Computed values

Sc6In2O (space group Fm-3m)
functional: r2SCAN
largest local moment: 0.30 Bohr magnetons
J_s: 0.24 T
absolute spin polarisation at the Fermi level: 74 %
energy by which FM order is favored over the best competing order: 18 meV per magnetic atom

Cu2ZnNiTe4 (space group I-42m)
functional: r2SCAN+rVV10
largest local moment: 0.79 Bohr magnetons
J_s: 0.00 T
absolute spin polarisation at the Fermi level: 0.00 %
energy by which FM order is favored over the best competing order: -22 meV per magnetic atom

Nb3V2O6 (space group P63/mcm)
functional: r2SCAN+U
largest local moment: 2.20 Bohr magnetons
J_s: 0.00 T
absolute spin polarisation at the Fermi level: 0.00 %
energy by which FM order is favored over the best competing order: -170 meV per magnetic atom

Ni2TiTe2 (space group Pmma)
functional: r2SCAN
remark: the magnetic order is undecided
largest local moment: 0.21 Bohr magnetons
J_s: 0.00 T
absolute spin polarisation at the Fermi level: 0.00 %
energy by which FM order is favored over the best competing order: -4 meV per magnetic atom

NaLaCo4P4 (space group P4/mmm)
functional: r2SCAN
remark: the magnetic order is undecided
largest local moment: 0.58 Bohr magnetons
J_s: 0.19 T
absolute spin polarisation at the Fermi level: 14 %
energy by which FM order is favored over the best competing order: 0.0 meV per magnetic atom

Pd3S4 (space group Pm-3n)
functional: r2SCAN
remark: the magnetic order is undecided
largest local moment: 0.29 Bohr magnetons
J_s: 0.17 T
absolute spin polarisation at the Fermi level: 85 %
energy by which FM order is favored over the best competing order: 0.6 meV per magnetic atom

ScTiFeCo (space group F-43m)
functional: r2SCAN
largest local moment: 1.13 Bohr magnetons
J_s: 0.00 T
absolute spin polarisation at the Fermi level: 0.00 %

LaHg2 (space group P6/mmm)
functional: r2SCAN
largest local moment: 0.12 Bohr magnetons
J_s: 0.03 T
absolute spin polarisation at the Fermi level: 22 %
energy by which FM order is favored over the best competing order: 7 meV per magnetic atom

MnCoGa2 (space group Pnma)
functional: r2SCAN
largest local moment: 3.96 Bohr magnetons
J_s: 0.00 T
absolute spin polarisation at the Fermi level: 0.00 %
energy by which FM order is favored over the best competing order: -9 meV per magnetic atom
lab value: MnCoGa2 (Fm-3m): saturation moment per atom 0.335 μB (5 K, magnetometry)

BiNF (space group R3m)
functional: r2SCAN+rVV10
largest local moment: 0.21 Bohr magnetons
J_s: 0.00 T
absolute spin polarisation at the Fermi level: 0.00 %
energy by which FM order is favored over the best competing order: -13 meV per magnetic atom

LiMnN2 (space group I-42d)
functional: r2SCAN
largest local moment: 1.46 Bohr magnetons
J_s: 0.00 T
energy by which FM order is favored over the best competing order: -10 meV per magnetic atom

BaSr2Y2Cu2PtO10 (space group Cm)
functional: r2SCAN+U
largest local moment: 0.64 Bohr magnetons
J_s: 0.00 T
energy by which FM order is favored over the best competing order: -3 meV per magnetic atom

PbBiNiNbO6 (space group R3)
functional: r2SCAN+U
largest local moment: 1.71 Bohr magnetons
J_s: 0.00 T
energy by which FM order is favored over the best competing order: -3.7 meV per magnetic atom

PtAlO4 (space group I41md)
functional: r2SCAN
largest local moment: 0.28 Bohr magnetons
J_s: 0.20 T
absolute spin polarisation at the Fermi level: 67 %
energy by which FM order is favored over the best competing order: 19.2 meV per magnetic atom

Y2VO5 (space group C2/c)
functional: r2SCAN+U
remark: the magnetic order is undecided
largest local moment: 0.71 Bohr magnetons
J_s: 0.10 T
energy by which FM order is favored over the best competing order: 0.0 meV per magnetic atom

VCr (space group Fd-3m)
functional: r2SCAN
remark: the magnetic order is undecided
largest local moment: 1.18 Bohr magnetons
J_s: 0.00 T
absolute spin polarisation at the Fermi level: 0.00 %
energy by which FM order is favored over the best competing order: -3 meV per magnetic atom

La4O (space group Pm-3m)
functional: r2SCAN+rVV10
largest local moment: 0.08 Bohr magnetons
J_s: 0.03 T
absolute spin polarisation at the Fermi level: 7 %

CuAl2-type FeGe2
functional: r2SCAN
largest local moment: 2.08 Bohr magnetons
J_s: 0.00 T
absolute spin polarisation at the Fermi level: 0.00 %
energy by which FM order is favored over the best competing order: -68 meV per magnetic atom
lab value: ordered moment 1 μB (for Fe, 4.2 K, approximate)

Cs2Cu3SnF12 (space group P21/c)
functional: r2SCAN
largest local moment: 0.76 Bohr magnetons
J_s: 0.00 T
energy by which FM order is favored over the best competing order: -33 meV per magnetic atom
lab value: ordered moment 0.52 μB (monoclinic low-temperature phase, for Cu, 10 K, neutron powder diffraction)

V2CrGa (space group F-43m)
functional: r2SCAN
largest local moment: 2.71 Bohr magnetons
J_s: 0.21 T
absolute spin polarisation at the Fermi level: 99 %

Mn2Co3Si2 (space group Immm)
functional: r2SCAN
largest local moment: 3.20 Bohr magnetons
J_s: 1.17 T
absolute spin polarisation at the Fermi level: 4 %
energy by which FM order is favored over the best competing order: 26 meV per magnetic atom

Mn2FeGa (space group Imm2)
functional: r2SCAN
largest local moment: 3.33 Bohr magnetons
J_s: 0.00 T
absolute spin polarisation at the Fermi level: 0.00 %
lab value: Mn2FeGa (tetragonal Heusler (D0_22-type), I4/mmm): saturation moment per atom 0.1775 μB (5 K, magnetometry)

LiCuMo2N4 (space group R3m)
functional: r2SCAN+rVV10
remark: the magnetic order is undecided
largest local moment: 0.27 Bohr magnetons
J_s: 0.00 T
absolute spin polarisation at the Fermi level: 0.00 %
energy by which FM order is favored over the best competing order: -2 meV per magnetic atom

Sc3MgC (space group Pm-3m)
functional: LDA
remark: the magnetic order is undecided
largest local moment: 0.08 Bohr magnetons
J_s: 0.08 T
absolute spin polarisation at the Fermi level: 3 %
energy by which FM order is favored over the best competing order: 2 meV per magnetic atom